{"compound": "intermetallic ScPtRhZn", "space_group": "I-4m2", "method": "r²SCAN", "ΔE_f [eV per atom]": -0.95}
{"compound": "Sc₃GeS₂", "space_group": "P-3m1", "method": "LDA", "remark": "doubtful: it includes the strain energy of another functional's geometry", "ΔE_f [eV per atom]": -1.70}
{"compound": "Ca2PdCuAl4", "space_group": "Amm2", "method": "PBEsol", "remark": "without LO-TO splitting", "highest Γ-point phonon frequency [1/cm]": 329}
{"compound": "Ag2ZnSiS4", "space_group": "I-42m", "method": "vdW-DF2", "K_0 [GPa]": 51}
{"compound": "indium gold antimonide (InAu₂Sb)", "space_group": "Pm", "method": "LDA", "remark": "doubtful: it includes the strain energy of another functional's geometry", "ΔE_f [eV per atom]": -0.14}
{"compound": "ZnS", "space_group": "P63mc", "method": "PBEsol", "volume per atom [Å^3/atom]": 19.2, "experiment": "volume 19.78 Å³/atom (16-layer polytype, diffraction)"}
{"compound": "ordered In₀.₇₅Ga₀.₂₅Sb", "space_group": "P-43m", "method": "BEEF-vdW", "calculated bandgap energy [eV]": 0.00}
{"compound": "NaCl-type sodium bromide", "method": "PBEsol", "volume per atom [Å^3/atom]": 26.1, "experiment": "volume 26.65 Å³/atom (305 K, diffraction)"}